Calculated properties

Calculations on AlNi2Cu5 (C2/m, #12) (at a pressure of 10 GPa) with PBEsol yield a volume of 10.8 Å³ per atom.
Calculations on Cd6OTe5 (P3m1) with HSE06 yield a volume of 32.1 Å³ per atom.
With rVV10, we obtain for CdI2-type silicon(IV) sulfide (P-3m1, #164) a volume of 18.7 Å³ per atom. Experimentally, SiS2 (I-42d) has a volume of 21.34 Å³/atom (diffraction).
Calculations on Sr4MgZn3 (I4/mmm) with PBEsol yield a volume of 29.6 Å³ per atom.
With PBEsol, we obtain for Ag2InF5 (Cmcm, #63) ((010) biaxial strain, ε = -0.5%) a volume of 17.0 Å³ per atom.
With PET-OMAD-S (machine-learned potential), we obtain for GaAl2N2As (P3m1) a volume of 13.9 Å³ per atom.
Calculations on Nb2Mo5 (C2/m, #12) ((001) biaxial strain, ε = +1.5%) with HSE06 yield a volume of 16.3 Å³ per atom.
With r2SCAN, we obtain for delta-NbNi3 (ε_[100] = -3%, uniaxial) a volume of 11.9 Å³ per atom. In the lab, unstrained NbNi3 (Pmmn) shows a volume of 12.32 Å³/atom (diffraction).
Calculations on BaLaMn2S5 (P4/mmm, #123) with LDA yield a volume of 19.9 Å³ per atom.
Calculations on Ti2MoCo (Fm-3m) with PBEsol yield a volume of 13.8 Å³ per atom.
With PET-OMat-S (machine-learned potential), we obtain for CoFe (P-3m1, #164) a volume of 11.4 Å³ per atom. Experimentally, CoFe (Pm-3m) has a volume of 11.66 Å³/atom (diffraction).
With MACE-MPA-0 (machine-learned potential), we obtain for Cu3SbS4 (P-43m) a volume of 19.9 Å³ per atom. Measurements on Cu3SbS4 (I-42m) find a volume of 19.55 Å³/atom (diffraction).
With r²SCAN+SOC, we obtain for Mg3PbH2 (Cmcm) a volume of 15.9 Å³ per atom.
Calculations on CdZnSeTe (Pmm2, #25) with Stillinger-Weber (force field) yield a volume of 28.0 Å³ per atom.
With PET-MAD-S 1.6 (machine-learned potential), we obtain for Ag4Ga4SeSTe6 (Pm, #6) a volume of 24.2 Å³ per atom.
With r²SCAN+rVV10, we obtain for Ni5O8 (F-43m, #216) (remark: doubtful) a volume of 9.7 Å³ per atom.
With HSE06, we obtain for Sc3Ti2N4 (R-3m, #166) a volume of 11.7 Å³ per atom.
With r2SCAN, we obtain for AgCu2GaS4 (Pmn21, #31) a volume of 19.2 Å³ per atom.
With r2SCAN, we obtain for Ti3Ga (I4/mmm, #139) a volume of 16.2 Å³ per atom. In the lab, Ti3Ga (P63/mmc) shows a volume of 16.54 Å³/atom (diffraction).
With PBEsol, we obtain for D019 Ni3Sn a volume of 12.4 Å³ per atom. In experiments on it, the volume is 12.89 Å³/atom (diffraction).
With r²SCAN+D3(BJ), we obtain for ordered TiS1.5Te0.5 (P3m1, #156) (at a pressure of 6 GPa) a volume of 18.7 Å³ per atom.
With rMS-RPBEl, we obtain for HfAg (P4/nmm, #129) a volume of 19.2 Å³ per atom.
Calculations on In2HfSiO7 (Cm, #8) (ε_[001] = +1.6%, uniaxial) with r2SCAN yield a volume of 13.6 Å³ per atom.
With rVV10, we obtain for Hf4ZrSSe9 (P3m1, #156) a volume of 25.5 Å³ per atom.
Calculations on Lu2Al3P3S3 (Pmm2, #25) with N12 yield a volume of 24.2 Å³ per atom.
Calculations on Zr5N4 (I4/m, #87) with MACE-MPA-0 (machine-learned potential) yield a volume of 13.6 Å³ per atom.
With PET-MAD-S 1.6 (machine-learned potential), we obtain for ordered CdSe0.8Te0.2 (R3m, #160) ((11-20) biaxial strain, ε = -0.5%) a volume of 29.9 Å³ per atom.
With PBEsol, we obtain for Bi2InO4F (C2/m, #12) a volume of 13.8 Å³ per atom.
Calculations on CoPtNi2Si4 (I4mm, #107) ((001) biaxial strain, ε = +1.2%) with PBEsol yield a volume of 12.0 Å³ per atom.
Calculations on germanium(IV) selenide (I-42d, #122) (at a pressure of 4 GPa) with LDA yield a volume of 22.4 Å³ per atom.
Calculations on Bi3SbS3 (P21/m) (-2% biaxial strain in the (100) plane) with PBEsol yield a volume of 28.9 Å³ per atom.
With PBEsol, we obtain for Sc4In2GaN7 (I4mm, #107) (ε_[001] = +2.4%, uniaxial) a volume of 11.5 Å³ per atom.